DFT results

Q: What does PET-OMAD-S (machine-learned potential) give for ordered CaMgSi₀.₅Ge₂.₅ (space group Pm)?
A: The speed of sound (shear waves, polycrystal) is 2.029 km/s and the Debye temperature from elastic constants is 236.9 K.

Task: estimate the PET-OMat-S (machine-learned potential) result for TiZrSi (space group Fmmm) (remark: without LO-TO splitting).
Answer: ω_max(Γ) 365 cm-1

Task: estimate the WC result for Ti4C2AsP (space group P-6m2) (on the lattice of Ti4C2SbP).
Answer: density of states within about 0.2 eV of the Fermi energy 0.636 states/eV per atom

Task: estimate the PBE0 result for AlIn₂P₂Sb (space group Cm) (with the lattice vectors of In₂AlP₂As).
Answer: theoretical band gap Eg 1.85 eV

As measured, PtGe2 (Pnnm) has a = 5.779, b = 6.197, c = 2.914 Å (diffraction, on the paper's own axes).
Q: What does r2SCAN meta-GGA give for PtGe₂ (space group Pnnm)?
A: The unit-cell edge length a is 5.768 Å, the b-axis length is 6.231 Å, the unit-cell parameter c is 2.954 Å, the D_calc is 10.64 g/cc, the mean nearest-neighbor separation is 2.505 Å and the mean Ge–neighbor distance (4 nearest neighbors) is 2.527 Å.

Q: What does PBEsol+D3 give for CaSb₂S₄ (space group R3̄m)?
A: The electron band mass is 0.23 m0.

Task: estimate the revTPSS result for Sr₃Ba₃P₃ICl₂ (space group Cm) (remark: doubtful: it includes the strain energy of another functional's geometry).
Answer: heat of formation -1.67 eV/atom

Task: estimate the evGW0@r2SCAN result for YCd2BiO6 (space group R3).
Answer: theoretical band gap Eg 2.94 eV

Q: What does r2SCAN+SOC give for TiRuC (space group Pmn21)?
A: The density of states within about 0.2 eV of the Fermi energy is 0.433 states/eV per atom.

Task: estimate the DFT-LDA result for Hf4C (space group Pm-3m).
Answer: wavenumber of the lowest-lying optical phonon at the Brillouin zone centre (negative if imaginary) 93.01 cm-1

Q: What does r2SCAN meta-GGA give for Pb₂BaF₆ (space group Immm) (under 5 GPa)?
A: The atomic volume is 17.0 Å³/atom.

When unstrained Ir (Fm-3m) is measured, the band gap is 0 eV (a metal, no gap).
Task: estimate the DFT (PBEsol) result for fcc Ir (space group Fm-3m) (+0.8% biaxial strain in the (111) plane).
Answer: theoretical band gap Eg 0.00 eV

Q: What does r2SCAN meta-GGA give for Sn₃Rh₂IrMn₃Ti₃ (space group Imm2)?
A: The D_calc is 9.965 g/cc, the mean nearest-neighbor separation is 2.661 Å, the unit-cell edge length a is 4.370 Å, the b-axis length is 13.11 Å, the unit-cell parameter c is 6.180 Å and the mean Rh–neighbor distance (8 nearest neighbors) is 2.674 Å.

Task: estimate the r2SCAN meta-GGA result for ordered Mg₀.₂₅Cd₀.₇₅S (space group Pmm2).
Answer: atomic volume 24.7 Å³/atom

Task: estimate the r2SCAN meta-GGA result for TaHf₃C₄ (space group Pmmm).
Answer: heat of formation -1.10 eV/atom

Q: What does SCAN give for Zr4MoAl3 (space group I4/mmm)?
A: The density of states within about 0.2 eV of the Fermi energy is 0.542 states/eV per atom.